Relaxed structures from a DFT study of interstitial Mn in Ga2O3 (C2/m)

They can include metastable forms and reference structures, such as a clean host or a free molecule. Learned potentials proposed many of the starting structures, and made any amorphous part.

A periodic cell (Ga32MnO48, charge +2, atomic moments summing to 4.7 μB), relaxed in r2SCAN:
81
Lattice="7.5168 1.5199 -5.6385 -6.1282 7.5993 -0.0024 4.7396 7.5993 5.6432" pbc="T T T"
O 3.438 6.142 -5.284
Ga 5.236 3.035 -4.619
Ga 5.277 6.136 -4.591
O 7.119 3.024 -4.309
O 1.028 7.509 -4.302
Ga 8.055 4.575 -4.069
Ga 1.915 9.06 -4.088
Ga 2.105 6.043 -3.981
O 4.861 1.481 -3.493
O 4.863 4.59 -3.495
O 4.93 7.666 -3.41
Mn 3.637 10.56 -2.494
O 2.556 6.083 -2.202
O 8.755 7.53 -2.207
O 2.323 9.141 -2.232
O 2.364 12.065 -2.227
O 2.607 3.044 -2.138
Ga 5.265 4.604 -1.724
Ga -0.726 6.048 -1.686
Ga -0.872 9.039 -1.718
Ga 5.425 7.584 -1.648
O 0.031 10.622 -1.461
O 0.284 4.543 -1.375
O 6.382 6.037 -1.391
O 0.235 7.595 -1.405
Ga 5.914 10.662 -1.394
O 6.551 8.999 -1.335
O 6.559 12.316 -1.347
Ga 2.168 1.533 -0.98
Ga 2.171 4.571 -1.017
Ga 8.292 6.059 -1.044
Ga 2.142 7.571 -1.041
Ga 8.43 9.054 -1.045
Ga 1.726 10.637 -0.818
O 4.247 10.62 -0.46
O 4.056 7.638 -0.381
O 10.237 9.098 -0.368
O 4.067 13.605 -0.387
O 4.048 4.593 -0.326
O -2.035 6.113 -0.343
O -2.066 9.116 -0.284
O 2.025 6.085 0.345
O 8.164 7.532 0.349
O 2.002 9.142 0.337
O 8.124 10.636 0.338
O 2.01 12.132 0.339
O 2.022 3.019 0.44
O -4.109 7.647 0.434
Ga -2.127 7.586 1.026
Ga 3.958 9.114 0.998
Ga -2.125 10.692 1.019
Ga 3.958 12.134 1.006
Ga 3.878 15.137 1.036
Ga 3.918 6.094 1.054
O -0.207 10.685 1.294
O -0.352 4.612 1.381
O 5.828 6.117 1.39
O -0.241 7.589 1.361
O 5.855 9.127 1.385
O 5.857 12.122 1.372
Ga 0.732 6.074 1.678
Ga 6.855 7.619 1.693
Ga 0.691 9.124 1.703
Ga 6.871 10.625 1.737
Ga 0.712 12.224 1.716
O 3.554 10.622 2.138
O 3.587 4.553 2.214
O 3.528 7.623 2.177
O 3.536 13.619 2.183
O -2.187 9.158 2.311
O 1.266 12.219 3.447
O 1.123 9.127 3.468
O 1.207 15.24 3.473
Ga 4.043 7.625 3.94
Ga 4.024 10.639 3.92
Ga -2.092 12.215 3.987
O 5.03 9.139 4.254
O -1.079 13.724 4.263
Ga 0.915 10.712 4.607
Ga 0.822 13.718 4.609
O 2.725 10.65 5.272

A periodic cell (Ga32MnO48, charge +3, atomic moments summing to 3.9 μB), relaxed in r2SCAN with forces of up to 0.24 eV/Å left:
81
Lattice="7.5168 1.5199 -5.6385 -6.1282 7.5993 -0.0024 4.7396 7.5993 5.6432" pbc="T T T"
Ga 5.266 5.969 -4.789
Ga 5.292 3.008 -4.616
O 7.21 3.041 -4.248
O 1.084 7.616 -4.224
Ga 8.144 4.618 -3.984
Ga 2.116 6.117 -3.952
Ga 2.092 9.136 -3.949
O 4.962 7.572 -3.614
O 4.868 1.512 -3.48
O 4.882 4.533 -3.509
Ga 6.832 7.554 -3.038
O 2.548 3.076 -2.191
O 2.771 6.261 -2.176
O 8.536 7.582 -2.168
O 2.691 9.014 -2.154
O 2.502 12.193 -2.2
Mn 4.511 7.633 -1.852
Ga 5.477 4.574 -1.784
Ga -0.756 6.069 -1.703
Ga -0.772 9.163 -1.731
Ga 5.359 10.546 -1.717
O 6.193 8.871 -1.571
Ga 5.421 13.634 -1.609
O 6.306 6.22 -1.538
O 0.303 4.588 -1.422
O 0.188 7.623 -1.417
O 0.307 10.629 -1.427
O 6.342 12.082 -1.408
Ga 2.148 1.541 -1.057
Ga 2.203 10.633 -1.053
Ga 2.2 4.576 -1.04
Ga 8.219 6.004 -0.916
Ga 1.959 7.613 -0.877
Ga 8.21 9.137 -0.913
O 4.158 4.547 -0.4
O -2.097 6.055 -0.428
O -2.077 9.162 -0.402
O 4.037 13.686 -0.369
O 10.163 9.093 -0.349
O 4.066 10.615 -0.35
O 4.011 7.638 -0.127
O 2.027 6.048 0.273
O -4.144 7.605 0.327
O 8.115 7.598 0.328
O 2.012 12.112 0.344
O 8.112 13.643 0.318
O 2.001 3.092 0.361
O 1.927 9.108 0.41
O 8.07 10.612 0.351
Ga 4.277 6.021 0.807
Ga -2.254 7.659 0.861
Ga -2.27 10.621 1.012
Ga 3.935 12.164 1.036
Ga 3.923 15.187 1.046
Ga 3.849 9.151 1.102
O -0.392 4.606 1.388
O 5.988 6.048 1.387
O -0.393 7.486 1.384
O 5.773 9.119 1.398
O -0.387 10.641 1.397
O 5.824 12.213 1.426
Ga 6.853 7.65 1.694
Ga 0.52 9.047 1.677
Ga 6.765 10.659 1.695
Ga 0.755 12.061 1.7
Ga 2.108 6.101 2.068
O -2.64 9.114 2.15
O 3.464 4.714 2.204
O 3.504 10.651 2.204
O 3.495 13.671 2.169
O 3.425 7.46 2.293
O 1.015 9.015 3.449
O 1.146 12.094 3.461
O 1.151 15.214 3.455
Ga 4.035 10.664 3.959
Ga 4.045 7.589 4.077
O 5.003 9.126 4.232
O -1.115 13.646 4.255
Ga 0.734 10.581 4.575
Ga 0.777 13.659 4.565
O 2.663 10.56 5.223

A periodic cell (Ga32MnO48, charge +7), relaxed in HSE06 with forces of up to 0.14 eV/Å left:
81
Lattice="7.5168 1.5199 -5.6385 -6.1282 7.5993 -0.0024 4.7396 7.5993 5.6432" pbc="T T T"
Ga 5.296 6.048 -4.668
Ga 5.376 3.061 -4.626
O 1.135 7.448 -4.451
O 7.23 3.004 -4.284
Ga 2.1 9.067 -4.047
Ga 2.277 6.036 -3.775
O 4.85 7.568 -3.552
O 4.91 1.597 -3.464
O 4.796 4.554 -3.524
O 8.646 7.501 -2.295
O 2.48 9.13 -2.253
O 2.63 12.151 -2.243
O 2.646 3.072 -2.052
O 2.67 6.095 -2.066
Mn 4.485 12.151 -1.965
Ga 5.325 4.594 -1.755
Ga 5.355 7.65 -1.791
Ga -0.663 6.069 -1.736
Ga -0.714 9.124 -1.694
O 6.361 6.101 -1.508
O 6.58 8.999 -1.536
O 0.313 4.56 -1.4
O 0.289 7.604 -1.442
O 0.206 10.691 -1.414
O 6.286 12.121 -1.412
Ga 2.182 1.49 -1.051
Ga 2.186 7.658 -1.054
Ga 8.458 9.122 -1.088
Ga 2.057 10.567 -1.051
Ga 2.172 4.588 -0.936
Ga 8.135 6.027 -0.918
O 4.194 10.86 -0.559
O 4.2 13.435 -0.573
O -2.057 6.018 -0.465
Ga 6.031 10.395 -0.525
Ga 6.067 13.836 -0.482
O 4.109 7.738 -0.378
O 10.246 9.07 -0.369
O 4.122 4.624 -0.291
O -2.021 9.075 -0.337
O 7.952 10.627 0.224
O 7.962 13.626 0.219
O 8.209 7.55 0.289
O -4.064 7.652 0.32
O 2.018 9.16 0.347
O 2.011 12.125 0.298
O 2.088 3.084 0.443
O 2.073 6.096 0.391
Ga -2.102 10.631 0.798
Ga 4.004 6.225 0.88
Ga -2.207 7.461 0.867
Ga 3.895 12.152 1.086
Ga 3.813 9.074 1.159
O 5.865 9.299 1.186
Ga 3.86 15.286 1.15
O 5.848 6.125 1.302
O -0.368 7.595 1.348
O 5.919 12.185 1.346
O -0.341 4.535 1.35
O -0.34 10.633 1.412
Ga 0.612 6.074 1.477
Ga 0.641 3.022 1.582
Ga 6.806 7.677 1.558
Ga 0.642 9.104 1.648
Ga 0.648 12.168 1.611
Ga 6.983 10.719 1.872
O 3.594 13.696 2.127
O 3.576 7.545 2.202
O 3.605 10.641 2.167
O 3.43 4.322 2.406
O -2.653 9.342 2.382
O 1.218 12.137 3.343
O 1.212 15.299 3.305
O 1.226 9.095 3.382
Ga 4.094 7.563 3.962
Ga 4.069 10.636 3.959
O -0.967 13.695 4.11
O 5.047 9.116 4.209
Ga 0.924 13.739 4.343
Ga 0.939 10.634 4.451
O 2.699 10.611 5.265

A periodic cell (Ga32MnO48, charge +7), relaxed in HSE06 with forces of up to 0.11 eV/Å left:
81
Lattice="7.5168 1.5199 -5.6385 -6.1282 7.5993 -0.0024 4.7396 7.5993 5.6432" pbc="T T T"
O 3.41 6.113 -5.284
Ga 1.453 8.964 -5.16
Ga 5.205 3.062 -4.434
Ga 5.188 6.175 -4.449
O 7.345 3.082 -4.245
O 0.983 7.6 -4.084
Ga 2.061 6.132 -3.975
Mn 3.023 10.68 -3.69
O 4.912 4.601 -3.368
O 4.934 7.733 -3.405
O 4.953 1.535 -3.316
O 2.628 9.399 -2.424
O 2.654 11.966 -2.4
O 2.539 3.026 -2.17
O 2.473 6.129 -2.188
O 8.813 7.644 -2.104
Ga 5.494 7.622 -1.67
Ga 5.521 4.58 -1.64
Ga -0.672 9.119 -1.563
Ga 5.52 10.667 -1.585
Ga 5.436 13.719 -1.595
Ga -0.683 5.972 -1.54
O 6.515 9.15 -1.477
O 6.502 6.105 -1.36
O 0.36 10.633 -1.401
O 6.454 12.198 -1.361
O 0.261 4.355 -1.204
Ga 2.323 4.585 -1.159
Ga 2.233 1.514 -1.094
O 0.248 7.545 -1.061
Ga 8.357 9.155 -0.964
Ga 8.326 6.226 -0.864
Ga 2.199 7.451 -0.866
Ga 2.147 10.66 -0.829
O 4.129 4.503 -0.354
O 4.106 7.596 -0.435
O 4.08 10.627 -0.44
O -2.097 6.115 -0.326
O -2.029 9.121 -0.264
O 4.072 13.639 -0.329
O -1.843 3.037 -0.235
O 10.424 9.156 -0.217
O 2.059 9.062 0.272
O 2.041 12.206 0.326
O 2.073 5.93 0.375
O 8.188 10.654 0.38
O 1.931 2.833 0.548
Ga 0.071 3.264 0.48
O 8.202 7.667 0.459
O -4.21 7.872 0.55
Ga 4.009 9.091 0.903
Ga 3.995 6.01 1.037
Ga -2.169 7.568 0.98
Ga -2.049 10.691 1.046
Ga 3.975 12.188 1.041
O -0.15 7.569 1.297
Ga 3.835 15.149 1.284
O 5.867 6.062 1.432
O 5.853 9.129 1.354
O -0.189 10.568 1.401
O 5.845 12.172 1.424
O -0.403 4.651 1.514
Ga 6.798 7.61 1.714
Ga 0.895 9.129 1.739
Ga 6.812 10.653 1.683
Ga 0.732 12.14 1.678
Ga 0.855 5.933 1.782
O 3.504 7.582 2.041
O 3.491 10.598 2.032
O 3.668 4.544 2.249
O -2.644 9.147 2.254
O 3.581 13.595 2.343
O 1.244 12.067 3.443
O 1.359 9.116 3.51
O 1.136 15.176 3.494
Ga 3.852 7.624 3.764
Ga 3.848 10.535 3.76
O 4.94 9.085 4.285
Ga 0.886 13.573 4.469
O -1.126 13.824 4.453
Ga 0.794 10.633 4.658

A periodic cell (Ga32MnO48, charge +7), relaxed in DD-RSH-CAM with forces of up to 0.16 eV/Å left:
81
Lattice="7.5168 1.5199 -5.6385 -6.1282 7.5993 -0.0024 4.7396 7.5993 5.6432" pbc="T T T"
Ga 5.461 3.044 -4.659
Ga 5.458 6.015 -4.649
O 1.109 7.459 -4.453
O 7.308 3.012 -4.286
Ga 2.137 9.055 -4.055
Ga 2.228 6.009 -3.797
O 4.914 4.539 -3.555
O 4.94 7.518 -3.602
O 4.967 1.63 -3.465
O 4.66 10.962 -2.925
O 8.731 7.529 -2.214
O 2.443 9.146 -2.248
O 2.706 12.187 -2.21
Mn 4.548 12.283 -2.168
O 2.619 6.1 -2.095
O 2.624 3.061 -2.042
Ga 5.412 4.611 -1.794
Ga -0.64 6.042 -1.76
Ga 5.385 7.655 -1.829
Ga -0.613 9.112 -1.732
O 6.374 6.118 -1.495
O 0.305 7.572 -1.457
O 6.496 9.065 -1.524
O 0.332 4.551 -1.375
O 0.237 10.697 -1.376
O 6.077 12.145 -1.355
Ga 8.407 9.08 -1.18
Ga 2.171 1.449 -1.072
Ga 2.184 7.66 -1.058
Ga 2.175 4.615 -0.953
Ga 8.184 6.148 -0.991
Ga 2.116 10.58 -0.982
O 4.175 13.329 -0.602
O -2.056 5.937 -0.522
O 4.096 7.744 -0.462
O 4.148 4.66 -0.38
O -1.965 9.002 -0.405
O 10.206 9.149 -0.371
Ga 5.944 10.373 -0.444
Ga 5.997 13.905 -0.446
O 4.095 10.67 -0.275
O 7.862 10.693 0.181
O 7.851 13.609 0.171
O -4.006 7.62 0.329
O 8.198 7.574 0.341
O 1.977 12.168 0.292
O 2.205 3.026 0.441
O 2.117 6.07 0.413
O 1.957 9.142 0.355
Ga -2.007 10.627 0.48
Ga 4.021 6.33 0.795
Ga -2.125 7.349 0.759
Ga 3.782 9.186 1.121
Ga 3.836 12.119 1.098
O 5.888 9.292 1.243
Ga 3.806 15.314 1.162
O 5.808 6.117 1.308
O -0.34 7.546 1.339
O -0.207 4.52 1.357
O -0.438 10.625 1.417
O 5.886 12.156 1.38
Ga 0.742 3.004 1.561
Ga 6.774 7.661 1.574
Ga 0.588 9.096 1.646
Ga 0.61 12.158 1.584
Ga 0.739 6.073 1.666
Ga 6.994 10.711 1.872
O 3.635 7.634 2.141
O 3.627 13.699 2.109
O 3.535 10.669 2.257
O -2.725 11.894 2.513
O 1.075 12.101 3.344
O 1.169 15.248 3.321
O 1.134 9.125 3.379
Ga 4.029 7.594 3.92
Ga 4.106 10.631 3.977
O -1.037 13.735 4.136
O 5.043 9.104 4.248
Ga 0.866 13.693 4.351
Ga 0.978 10.622 4.51
O 2.726 10.625 5.276

A periodic cell (Ga32MnO48, charge +7), relaxed in DD-RSH-CAM with forces of up to 0.19 eV/Å left:
81
Lattice="7.5168 1.5199 -5.6385 -6.1282 7.5993 -0.0024 4.7396 7.5993 5.6432" pbc="T T T"
Ga 5.382 3.044 -4.634
Ga 5.342 6.033 -4.643
O 1.137 7.44 -4.483
O 7.239 2.99 -4.301
Ga 2.112 9.062 -4.061
Ga 2.213 6.029 -3.762
O 4.899 7.56 -3.572
O 4.943 1.601 -3.453
O 4.835 4.538 -3.537
O 2.448 9.129 -2.253
O 2.655 12.11 -2.275
O 8.703 7.443 -2.211
O 2.613 3.084 -2.051
O 2.603 6.095 -2.06
Mn 4.495 12.126 -1.994
Ga 5.292 4.585 -1.761
Ga 5.341 7.677 -1.799
Ga -0.636 6.068 -1.717
Ga -0.7 9.133 -1.691
O 6.266 6.098 -1.489
O 6.521 9.029 -1.49
O 0.308 4.546 -1.421
O 0.283 7.611 -1.438
O 0.198 10.706 -1.412
O 6.265 12.156 -1.431
Ga 8.436 9.019 -1.19
Ga 2.039 10.593 -1.072
Ga 2.176 1.501 -1.028
Ga 8.039 6.123 -1.004
Ga 2.169 7.664 -1.046
Ga 2.153 4.593 -0.905
O 4.249 13.575 -0.756
O -2.056 6.007 -0.491
Ga 6.065 10.438 -0.486
O 4.215 10.996 -0.493
Ga 6.215 13.84 -0.512
O 4.077 7.744 -0.392
O 10.215 9.085 -0.364
O 4.097 4.62 -0.306
O -2.005 9.069 -0.34
O 7.916 10.661 0.235
O 8.196 7.547 0.331
O -4.03 7.641 0.325
O 2.028 9.199 0.342
O 2.038 12.204 0.281
O 7.958 13.582 0.255
O 2.088 3.039 0.419
O 2.067 6.074 0.428
Ga -2.158 7.433 0.847
Ga -2.101 10.625 0.758
Ga 3.987 6.234 0.859
Ga 3.839 15.313 1.149
Ga 3.814 9.045 1.157
O 5.84 9.323 1.192
Ga 3.829 12.071 1.218
O -0.305 4.525 1.345
O 5.829 6.134 1.3
O 5.869 12.182 1.33
O -0.328 7.566 1.353
O -0.336 10.638 1.371
Ga 0.646 3.003 1.567
Ga 6.776 7.693 1.556
Ga 0.632 9.101 1.634
Ga 0.635 12.183 1.587
Ga 0.678 6.047 1.663
Ga 6.976 10.731 1.878
O 3.659 13.69 2.111
O 3.619 7.545 2.201
O 3.574 10.575 2.227
O -2.61 11.853 2.345
O -2.648 9.289 2.402
O 1.162 12.136 3.342
O 1.203 15.329 3.295
O 1.172 9.08 3.381
Ga 4.069 7.561 3.972
Ga 4.089 10.611 4.005
O -0.932 13.745 4.136
O 5.045 9.096 4.231
Ga 0.957 13.777 4.312
Ga 0.975 10.609 4.458
O 2.702 10.61 5.27

A periodic cell (Ga32MnO48, charge +6, net moment 1 μB), relaxed in DD-RSH-CAM:
81
Lattice="7.5168 1.5199 -5.6385 -6.1282 7.5993 -0.0024 4.7396 7.5993 5.6432" pbc="T T T"
O 3.436 6.106 -5.277
Ga 1.452 8.972 -5.176
Ga 5.208 3.061 -4.463
Ga 5.206 6.178 -4.445
O 7.37 3.083 -4.252
O 0.986 7.557 -4.185
Ga 2.07 6.119 -3.969
Mn 3.042 10.661 -3.73
O 4.961 4.59 -3.38
O 4.952 7.725 -3.405
O 4.987 1.549 -3.341
O 2.614 9.389 -2.408
O 2.639 11.94 -2.385
O 2.51 3.017 -2.156
O 2.497 6.099 -2.194
O 8.76 7.646 -2.084
Ga 5.47 7.62 -1.66
Ga 5.517 4.576 -1.64
Ga -0.65 6.003 -1.567
Ga -0.635 9.104 -1.584
Ga 5.499 10.663 -1.578
Ga 5.439 13.724 -1.598
O 6.484 6.106 -1.355
O 0.354 10.64 -1.387
O 0.312 7.553 -1.32
O 6.452 9.144 -1.35
O 6.432 12.193 -1.348
O 0.271 4.364 -1.193
Ga 2.318 4.587 -1.152
Ga 2.269 1.496 -1.079
Ga 8.318 9.162 -0.981
Ga 8.316 6.236 -0.857
Ga 2.149 7.44 -0.873
Ga 2.136 10.647 -0.807
O 4.114 4.499 -0.358
O 4.069 7.594 -0.435
O 4.063 10.623 -0.425
O 4.058 13.617 -0.357
O -2.062 6.136 -0.335
O -2 9.113 -0.27
O -1.812 3.032 -0.239
O 10.442 9.17 -0.228
O 2.042 9.064 0.296
O 2.033 12.202 0.334
O 2.05 5.948 0.389
O 8.187 10.655 0.391
O 1.937 2.824 0.549
Ga 0.076 3.271 0.491
O 8.209 7.66 0.477
O -4.218 7.875 0.532
Ga 3.987 9.088 0.906
Ga 3.968 6.016 1.034
Ga -2.004 7.562 1.021
Ga -2.033 10.69 1.041
Ga 3.978 12.183 1.026
Ga 3.842 15.147 1.29
O 5.86 6.068 1.408
O 5.837 9.122 1.392
O -0.191 10.585 1.406
O 5.855 12.163 1.415
O -0.403 4.667 1.489
O -0.179 7.592 1.471
Ga 6.789 7.606 1.712
Ga 0.823 9.092 1.742
Ga 6.806 10.64 1.689
Ga 0.721 12.15 1.679
Ga 0.77 6.029 1.784
O 3.536 10.604 2.046
O 3.53 7.583 2.05
O 3.709 4.547 2.24
O -2.644 9.147 2.26
O 3.591 13.577 2.316
O 1.3 9.135 3.526
O 1.189 12.085 3.452
O 1.121 15.17 3.493
Ga 3.876 7.632 3.767
Ga 3.891 10.543 3.767
O 4.947 9.084 4.292
O -1.125 13.827 4.437
Ga 0.915 13.586 4.496
Ga 0.772 10.635 4.649

A periodic cell (Ga32MnO48, charge +5, net moment 2 μB), relaxed in DD-RSH-CAM with forces of up to 0.12 eV/Å left:
81
Lattice="7.5168 1.5199 -5.6385 -6.1282 7.5993 -0.0024 4.7396 7.5993 5.6432" pbc="T T T"
O 3.427 6.101 -5.271
Ga 1.492 8.99 -5.15
Ga 5.224 3.047 -4.461
Ga 5.185 6.183 -4.45
O 7.343 3.091 -4.255
O 0.993 7.56 -4.191
Ga 2.065 6.115 -3.963
Mn 3.016 10.765 -3.62
O 4.981 1.524 -3.355
O 4.957 4.585 -3.384
O 4.931 7.722 -3.394
O 2.617 9.362 -2.424
O 2.658 11.917 -2.296
O 2.486 6.098 -2.187
O 2.5 3.019 -2.139
O 8.763 7.623 -2.124
Ga 5.48 7.609 -1.655
Ga 5.526 4.56 -1.647
Ga -0.665 6.006 -1.567
Ga -0.655 9.093 -1.592
Ga 5.488 10.666 -1.57
Ga 5.45 13.715 -1.604
O 6.485 6.092 -1.362
O 6.451 9.14 -1.358
O 0.322 10.616 -1.355
O 0.302 7.549 -1.322
O 6.439 12.187 -1.34
O 0.261 4.37 -1.179
Ga 2.259 1.489 -1.06
Ga 2.308 4.589 -1.126
Ga 8.368 6.12 -1
Ga 8.32 9.122 -0.982
Ga 2.147 7.46 -0.878
Ga 2.16 10.698 -0.876
O 4.114 4.512 -0.356
O 4.076 7.586 -0.43
O 4.104 10.597 -0.368
O -1.837 3.033 -0.251
O -2.081 6.141 -0.337
O -2.013 9.13 -0.272
O 4.084 13.633 -0.346
O 10.445 9.16 -0.24
O 2.042 9.078 0.281
O 2.051 12.196 0.345
O 2.042 5.97 0.389
O 8.22 7.637 0.423
O 8.194 10.644 0.396
Ga 0.072 3.281 0.53
O -4.195 7.89 0.512
O 1.928 2.878 0.585
Ga 3.99 9.096 0.911
Ga 3.982 6.031 1.024
Ga -2.079 7.585 1.03
Ga -2.046 10.697 1.049
Ga 3.976 12.163 1.028
Ga 3.847 15.124 1.232
O 5.874 6.073 1.406
O 5.852 9.114 1.399
O -0.201 10.595 1.418
O 5.857 12.155 1.43
O -0.436 4.701 1.471
O -0.22 7.612 1.456
Ga 6.829 7.603 1.681
Ga 0.813 9.098 1.723
Ga 6.818 10.634 1.698
Ga 0.73 12.151 1.671
Ga 0.742 6.059 1.758
O 3.543 7.589 2.055
O 3.536 10.599 2.073
O 3.732 4.569 2.235
O -2.641 9.158 2.273
O 3.599 13.574 2.309
O 1.282 9.111 3.517
O 1.185 12.085 3.452
O 1.132 15.175 3.473
Ga 3.897 7.625 3.773
Ga 3.901 10.545 3.788
O 4.957 9.083 4.3
O -1.111 13.821 4.434
Ga 0.904 13.598 4.487
Ga 0.788 10.618 4.646

A periodic cell (Ga32MnO48, charge +4, net moment 3 μB), relaxed in DD-RSH-CAM with forces of up to 0.12 eV/Å left:
81
Lattice="7.5168 1.5199 -5.6385 -6.1282 7.5993 -0.0024 4.7396 7.5993 5.6432" pbc="T T T"
O 3.452 6.004 -5.266
Ga 5.295 2.931 -4.646
Ga 5.304 6.123 -4.626
O 7.34 3.177 -4.377
O 1.197 7.685 -4.286
Ga 2.235 9.195 -3.975
Ga 2.073 6.13 -3.942
O 5.088 1.498 -3.454
O 5.273 4.526 -3.431
O 5.074 7.559 -3.447
Ga 7.254 4.53 -3.052
O 2.752 3.064 -2.26
O 2.6 6.069 -2.204
O 8.645 7.525 -2.179
O 2.531 9.156 -2.18
O 2.575 12.144 -2.025
Ga 5.517 7.559 -1.668
Ga -0.59 9.085 -1.677
Ga 5.356 10.553 -1.707
Ga -0.583 5.99 -1.613
Ga 5.24 4.506 -1.532
O 6.446 5.938 -1.506
O 0.339 10.712 -1.525
O 6.236 12.147 -1.462
O 0.349 7.552 -1.351
O 6.483 9.116 -1.402
O 0.379 4.417 -1.266
Ga 2.4 1.504 -1.138
Ga 2.279 4.566 -1.083
Ga 2.254 7.597 -1.039
Ga 8.375 9.041 -1.047
Ga 8.393 6.063 -0.894
Ga 2.279 10.605 -0.899
Ga 7.894 12.134 -0.818
O -1.997 5.977 -0.387
O 4.16 7.577 -0.375
O -1.944 9.095 -0.386
O 10.255 9.16 -0.411
O -1.731 2.994 -0.341
O 4.033 4.521 -0.255
O 4.144 10.594 -0.331
O 4.134 13.705 -0.291
Mn 0.173 2.99 -0.117
O 1.974 2.996 0.183
O -3.985 7.554 0.349
O 2.093 6.093 0.37
O 8.225 7.578 0.386
O 2.064 9.106 0.384
O 8.189 10.669 0.357
O 2.081 12.14 0.473
Ga -2.121 7.575 1.023
Ga 4.03 9.071 1.01
Ga 4.026 12.155 1.045
Ga 3.934 6.101 1.104
Ga -2.255 10.619 1.123
Ga 4.024 15.157 1.103
O -0.19 4.364 1.267
O -0.306 10.592 1.339
O 5.936 12.168 1.314
O 5.866 6.042 1.36
O -0.231 7.498 1.407
O 5.914 9.088 1.374
Ga 0.664 9.062 1.606
Ga 0.797 5.97 1.665
Ga 6.861 7.558 1.655
Ga 6.812 10.62 1.714
Ga 0.655 12.108 1.651
O 3.712 10.61 2.129
O 3.568 4.569 2.204
O 3.691 7.634 2.247
O -2.537 9.064 2.156
O 3.759 13.626 2.254
O 1.241 9.266 3.431
O 1.191 15.141 3.419
Ga 2.622 10.594 3.491
O 1.244 11.936 3.467
Ga 4.181 7.655 4.011
Ga -2.167 12.222 3.962
O -1.032 13.655 4.245
O 5.17 9.198 4.371
Ga 0.851 13.702 4.629

A periodic cell (Ga32MnO48, charge +3, net moment 4 μB), relaxed in DD-RSH-CAM with forces of up to 0.15 eV/Å left:
81
Lattice="7.5168 1.5199 -5.6385 -6.1282 7.5993 -0.0024 4.7396 7.5993 5.6432" pbc="T T T"
O 3.385 6.069 -5.25
Ga 5.3 3.076 -4.693
Ga 5.274 6.068 -4.568
O 7.174 3.042 -4.253
O 1.045 7.608 -4.262
Ga 8.12 4.588 -3.976
Ga 2.007 6.075 -3.99
Ga 2.022 9.127 -3.965
O 4.844 1.514 -3.649
O 4.996 4.518 -3.411
O 4.939 7.573 -3.407
O 2.554 3.048 -2.158
O 2.43 6.105 -2.204
O 8.541 7.631 -2.222
O 2.46 9.125 -2.173
O 2.424 12.148 -2.196
Ga -1.073 9.113 -1.935
Ga 5.483 7.547 -1.684
Ga 5.491 10.662 -1.746
Ga 5.373 4.504 -1.622
Ga -0.759 6.13 -1.629
O 0.261 4.622 -1.378
O 6.378 12.193 -1.369
O 6.377 6.006 -1.329
O 0.119 7.776 -1.251
O 6.357 9.114 -1.316
O 0.119 10.458 -1.236
Ga 8.278 6.088 -1.074
Ga 2.213 7.591 -1.079
Ga 2.238 10.663 -1.065
Ga 2.134 1.53 -0.992
Ga 2.159 4.583 -1.039
Ga 8.268 9.102 -1.002
O 4.12 7.605 -0.37
O -2.098 9.133 -0.383
O 10.192 9.113 -0.426
O 4.128 10.645 -0.385
O 4.042 13.661 -0.382
O 4.012 4.605 -0.345
O -2.1 6.072 -0.346
O 8.145 7.545 0.33
Mn -0.019 9.143 0.298
O 1.968 3.078 0.381
O 1.996 6.195 0.371
O -4.15 7.607 0.381
O 2.027 9.134 0.363
O 8.142 10.68 0.353
O 2.01 12.075 0.4
Ga 4.321 9.135 0.736
Ga 3.915 15.164 0.946
Ga 3.893 6.083 1.018
Ga 3.886 12.193 1.039
Ga -2.34 7.56 1.104
Ga -2.355 10.713 1.12
O -0.335 4.606 1.361
O 5.789 6.095 1.418
O -0.416 7.688 1.366
O 5.981 9.108 1.438
O -0.437 10.614 1.36
O 5.778 12.121 1.414
Ga 0.599 6.163 1.638
Ga 6.899 7.536 1.705
Ga 6.892 10.68 1.708
Ga 0.595 12.11 1.664
O 3.52 4.643 2.23
O 3.528 7.774 2.219
O -2.649 9.136 2.191
Ga 2.209 9.139 2.202
O 3.527 10.503 2.238
O 3.598 13.699 2.216
O 1.091 12.141 3.428
O 1.074 9.133 3.529
O 1.183 15.215 3.476
Ga 4.085 7.611 4.025
Ga 4.068 10.69 4.049
Ga -2.11 12.186 3.984
O 5.016 9.152 4.287
O -1.105 13.69 4.258
Ga 0.744 10.684 4.646
Ga 0.801 13.667 4.595
O 2.683 10.661 5.278
